* TiSn2Pt2Se10, sheet: TM E_vac − E_CBM 5.3 eV
* monoclinic zinc bismuth oxide (ZnBi2O4) (space group C2/m, No. 12), (010) surface plane, t_film = 8.5 Å: PBEsol+D3(BJ) E_vac − E_CBM 3.2 eV
* rhombohedral Zn2STe (space group R3m, No. 160), (11-20) surface plane, t_film = 4.0 Å: WC E_vac − E_CBM 2.9 eV
* trigonal HgGeSe (space group P3m1, No. 156), (11-20) surface plane, t_film = 7.9 Å: MS0 E_vac − E_CBM 3.9 eV
* tetragonal strontium calcium telluride (SrCaTe4) (space group P4/nbm, No. 125), (100) surface plane, t_film = 6.8 Å: N12 E_vac − E_CBM 3.7 eV
* Sc2CF2, free-standing 2D crystal: GAM E_vac − E_CBM 3.9 eV
* ε-indium sulfide, (10-10) surface plane, t_film = 7.6 Å: mTASK E_vac − E_CBM 3.9 eV
* magnesium scandium manganese sulfide (Mg2Sc2MnS6), thin film exposing the (110) face, ~10 Å thick, indexed on the ordered crystal's axes, outermost S replaced by Se: HSE E_vac − E_CBM 3.7 eV
* Ga2Al2NP3 (space group P3m1), (11-20) surface, 5.5 Å film: HSE12 E_vac − E_CBM 3.9 eV
* lead tin sulfide (PbSnS2), thin film exposing the (10-10) face, approx. thickness: 8 Å, orientation: {211} (parent cubic basis): r²SCAN E_vac − E_CBM 3.9 eV
* CsZnBr3 (space group C2/m), (110) surface, 7.7 Å film: TPSS E_vac − E_CBM 2.3 eV
* In4GaPSb4 (space group Cm), (010) surface, 8.9 Å film: HISS E_vac − E_CBM 3.7 eV
* monoclinic tantalum iridium oxide (TaIrO4) (space group C2/m, No. 12), (100) surface plane, t_film = 5.9 Å: GGA-PBEsol E_vac − E_CBM 5.4 eV
* Bi2Se2Te (space group Immm), (100) surface, 8.5 Å film: HSE12s E_vac − E_CBM 4.1 eV
* trigonal Al4PAsSb2 (space group P3m1, No. 156), (11-20) surface plane, t_film = 4.1 Å: HSE E_vac − E_CBM 3.5 eV
* trigonal lead aluminum zirconium oxide (PbAl2ZrO6) (space group P-3m1, No. 164), (10-10) surface plane, t_film = 9.0 Å: GGA-PBEsol E_vac − E_CBM 3.1 eV
* Rb2TeO2F4, thin film exposing the (110) face, thickness ≈ 10 Å, indexed as {10-10} in the underlying hexagonal cell, K substituted for the outermost Rb: HISS E_vac − E_CBM 2.2 eV
* monoclinic tin zinc oxide (SnZnO2) (space group Pm, No. 6), (010) surface plane, t_film = 15.3 Å: GGA-PBEsol E_vac − E_CBM 3.3 eV
* tetragonal Pb3Sn2S3Se2 (space group I4mm, No. 107), (100) surface plane, t_film = 8.4 Å: optPBE-vdW E_vac − E_CBM 3.7 eV
* cubic CsLiSeO4 (space group F-43m, No. 216), (110) surface plane, t_film = 8.6 Å: r²SCAN E_vac − E_CBM 2.5 eV
* hexagonal francium scandium selenide (FrScSe2) (space group P63/mmc, No. 194), (11-20) surface plane, t_film = 10.0 Å: vdW-DF2 E_vac − E_CBM 2.7 eV
* monoclinic scandium vanadium oxide (Sc2V3O8) (space group C2/m, No. 12), (100) surface plane, t_film = 9.9 Å: HSE E_vac − E_CBM 1.0 eV
* hexagonal cesium yttrium thallium selenide (CsY2TlSe4) (space group P-6m2, No. 187), (11-20) surface plane, t_film = 4.1 Å: r²SCAN E_vac − E_CBM 2.5 eV
* Pt3TeSe5, free-standing 2D crystal: r²SCAN (remark: doubtful) E_vac − E_CBM 4.5 eV
* rhombohedral indium zirconium iodide (In2ZrI6) (space group R-3, No. 148), free-standing 2D crystal, 1L: r²SCAN E_vac − E_CBM 4.1 eV
* tetragonal Cs2PoCl2Br4 (space group I4/mmm, No. 139), (101) surface plane, t_film = 12.5 Å: r²SCAN E_vac − E_CBM 3.5 eV
* MgSbSe2Br, thin film exposing the (110) face, film thickness ~11 Å, plane indexed on the ordered lattice: HSE E_vac − E_CBM 3.9 eV
* ZnTe (zinc telluride), (110) surface plane, t_film = 17.1 Å: optB86b-vdW E_vac − E_CBM 3.8 eV; vs measured: ZnTe (F-43m): electron affinity 3.53 eV
* monoclinic cesium strontium tin selenide (Cs2SrSn2Se4) (space group C2/m, No. 12), (010) surface plane, t_film = 8.5 Å: SG4 (remark: doubtful: the cells may differ in a second way, such as a distortion that only some of them made, so their differences needn't come from the stated change) E_vac − E_CBM 2.8 eV
* α-zirconium diiodide, free-standing 2D crystal, 2-layer: LDA E_vac − E_CBM 3.9 eV
* trigonal Cd2ZnS2Te (space group P3m1, No. 156), (11-20) surface plane, t_film = 8.3 Å: r2SCAN+D3(BJ) E_vac − E_CBM 3.9 eV
* trigonal cesium rubidium sodium arsenide (Cs3RbNa2As2) (space group P3m1, No. 156), (11-20) surface plane, t_film = 13.5 Å: r²SCAN E_vac − E_CBM 2.1 eV